Computed values

formula  symmetry  case  lab value  functional  remark  result
Ni3Cu2Ga  Cmmm  -  -  OFR2  doubtful: it includes the strain energy of another functional's geometry  formation energy per atom -0.2 eV per atom
CsVSe2  C2/c, #15  -  -  r2SCAN+D3(BJ)-ATM  -  maximum spin magnetic moment on a single atom 1.878 μ_B
Y2Pd2Al  P4/mbm, #127  neutral H interstitial defect, simulation box of 30 atoms  -  r2SCAN+SOC  -  near-Fermi-level density of states (DOS, window half-width ≈ 0.4 eV) 0.565 states/eV per atom
NbWIrO9  P3, #143  neutral native W interstitial, simulation box of 36 atoms  -  DFT-LDA  -  near-Fermi-level density of states (DOS, window half-width ≈ 0.4 eV) 0.382 states/eV per atom
Li2Co3NbO8  P63mc, #186  substitutional Sn on the Co site, on 1 of 6 sublattice sites  -  GGA-PBEsol  -  net magnetic moment of the simulation cell (spin only) 1 μ_B; maximum spin magnetic moment on a single atom 0.328 μ_B
Ti2MoC3  Pnma, #62  substitutional Sc on the Ti site (site 1 of 2), on 1 of 16 sublattice sites  -  r2SCAN meta-GGA  -  substitution energy 0.5 eV
Ti2Rh2AsP  P-4m2  -  -  r2SCAN meta-GGA  -  G_Hill 63.42 GPa; polycrystalline Young's modulus (Hill) 170.0 GPa; E_mix (ref. TiRhAs and TiRhP, both F-43m) 4.856 meV/atom; ν_VRH 0.341; v_L (polycrystal) 6.140 km s⁻¹; polycrystalline transverse sound velocity 3.020 km s⁻¹
RhPdIn2  P4/mmm, #123  -  -  HSEsol  -  near-Fermi-level density of states (DOS, window half-width ≈ 0.4 eV) 0.350 states/eV per atom
Ga2Al2AsSb3  Pm, #6  substitutional Ge on the Ga site (site 4 of 4), on 1 of 8 sublattice sites  -  AM05  -  calculated E_LUMO − E_HOMO 0.000 eV
V3Al2C  P4132, #213  -  -  GGA-PBEsol  -  ν_VRH 0.235
Ca4Ag2ZnGa  R-3m  -  -  r2SCAN meta-GGA  -  near-Fermi-level density of states (DOS, window half-width ≈ 0.4 eV) 0.593 states/eV per atom
α-GeSe  Pnma  Mn substituting for Ge, 1 in 16  -  rVV10  -  substitution energy 0.5 eV
CaGeN  P4/nmm, #129  -  -  vdW-DF3-opt1  -  near-Fermi-level density of states (DOS, window half-width ≈ 0.4 eV) 0.175 states/eV per atom
UNi2In  Fm-3m  Zr substituting for U, 1 in 8  -  r2SCAN-L  -  near-Fermi-level density of states (DOS, window half-width ≈ 0.4 eV) 1.455 states/eV per atom
VCo2Ga3  P4/mmm  -  -  PET-OMat-S (machine-learned potential)  -  C44 104.4 GPa; ν_VRH 0.316; v_L (polycrystal) 5.458 km s⁻¹; polycrystalline transverse sound velocity 2.829 km s⁻¹; Debye temperature from elastic wave velocities 403.9 K
(010) CaNi2P4 surface  Fddd, #70  11.5 Å thick  -  HISS  -  near-Fermi-level density of states (DOS, window half-width ≈ 0.2 eV) 0.283 states/eV per atom
(010) Co2Pt6Ni surface  Fmmm, #69  11.2 Å thick  -  MACE-MPA-0 (machine-learned potential)  -  γ_surf 1.7 J m-2
AgNCS  P21/m, #11  -  -  DFT-LDA  -  CBM effective mass 0.55 m_e
Ni5Cu3In4  P2/m, #10  neutral vacancy on the Cu sublattice (next to 2 Cu, 4 In and 6 Ni), simulation box of 24 atoms  -  HSE06 hybrid DFT  -  near-Fermi-level density of states (DOS, window half-width ≈ 0.4 eV) 0.378 states/eV per atom
Rb2AgRhCl6  P-3m1, #164  -  -  HSE06 hybrid DFT  -  atomic volume 30 Å^3/atom
(001) CrSbS3 surface  Pnma, #62  12.5 Å thick  -  r2SCAN+rVV10  -  CBM depth below vacuum 4.4 eV
(100) VMoRu surface  P4/nmm, #129  6.0 Å thick  -  GGA-PBEsol  -  γ_surf 3.2 J m-2
(110) CoCrO4 surface  Cmcm, #63  8.9 Å thick  -  r2SCAN+rVV10  -  magnetic moment 0.7 μB per atom
Sr3Ni3Ga4  R3m, #160  -  -  HSE12s  doubtful: the average over energy may be far from the value at the Fermi level itself, and can even change the other way  near-Fermi-level density of states (DOS, window half-width ≈ 0.4 eV) 0.311 states/eV per atom
Pb2AlNbO6  Fm-3m, #225  substitutional Bi on the Pb site, on 1 of 8 sublattice sites  -  AM05  -  net magnetic moment of the simulation cell (spin only) 0.924 μ_B; maximum spin magnetic moment on a single atom 0.586 μ_B
(001) RbHgSbSe3 surface  P21/c, #14  12.6 Å thick  -  PBEsol+D3  -  E_vac − E_VBM 3.9 eV
InGaZnO4  R3m, #160  substitutional Fe on the Ga site, on 1 of 7 sublattice sites  undoped InGaZnO4 (R-3m): band gap 3.27 eV (powder, optical gap)  HSE06 hybrid DFT  -  calculated widest band gap in the vicinity of the Fermi level 2.774 eV; calculated E_LUMO − E_HOMO 2.774 eV; net magnetic moment of the simulation cell (spin only) 5 μ_B; maximum spin magnetic moment on a single atom 4.083 μ_B
Bi2MoO6  P42/mnm, #136  substitutional Sb on the Bi site, on 1 of 8 sublattice sites  undoped Bi2MoO6 (orthorhombic, Pca21): band gap 2.74 eV (powder, UV-vis diffuse reflectance)  DFT-LDA  -  calculated widest band gap in the vicinity of the Fermi level 0.759 eV; calculated E_LUMO − E_HOMO 0.759 eV
(101) Ti4IrRh surface  P4/mmm, #123  11.6 Å thick  -  HSEsol+SOC  -  near-Fermi-level density of states (DOS, window half-width ≈ 0.2 eV) 0.555 states/eV per atom
CrIr3  Pm-3m  (111) surface, 4.4 Å film  -  r2SCAN meta-GGA  -  magnetic moment 0.5 μB per atom
Co6Hf2ZrSi6  C2/m, #12  substitutional Pt on the Co site (site 2 of 2), on 1 of 12 sublattice sites  -  GGA-PBEsol  -  near-Fermi-level density of states (DOS, window half-width ≈ 0.4 eV) 0.554 states/eV per atom
alpha-SrSiO3  C2/c, #15  substitutional Co on the Si site (site 2 of 2), on 1 of 6 sublattice sites  -  r2SCAN meta-GGA  -  net magnetic moment of the simulation cell (spin only) 5 μ_B; maximum spin magnetic moment on a single atom 2.991 μ_B